{"compound": "ordered Zr0.25Ti0.75Si", "space_group": "Cmc21", "method": "r2SCAN", "ΔEf [eV atom⁻¹]": -0.82}
{"compound": "InN (indium mononitride)", "method": "r2SCAN", "remark": "doubtful: the gap is so narrow that the bands may be crossed or inverted", "calculated min. direct gap [eV]": 0.100, "experimental value": "band gap 0.7 eV (wurtzite, 298 K, approximate)"}
{"compound": "CsRbPt3S4", "space_group": "Cmmm", "method": "PBEsol", "harmonic mean of the directional hole effective masses [m_e]": 1.148, "energy difference ΔE with respect to the Fmm2 ordered configuration [meV atom⁻¹]": 0.034}
{"compound": "TaMn2", "space_group": "P63/mmc", "system": "+1.6% biaxial strain in the (0001) plane", "method": "r2SCAN", "average volume per atom [Å³/atom]": 13.1, "experimental value": "unstrained TaMn2 (P63/mmc): volume 13.26 Å³/atom (diffraction)"}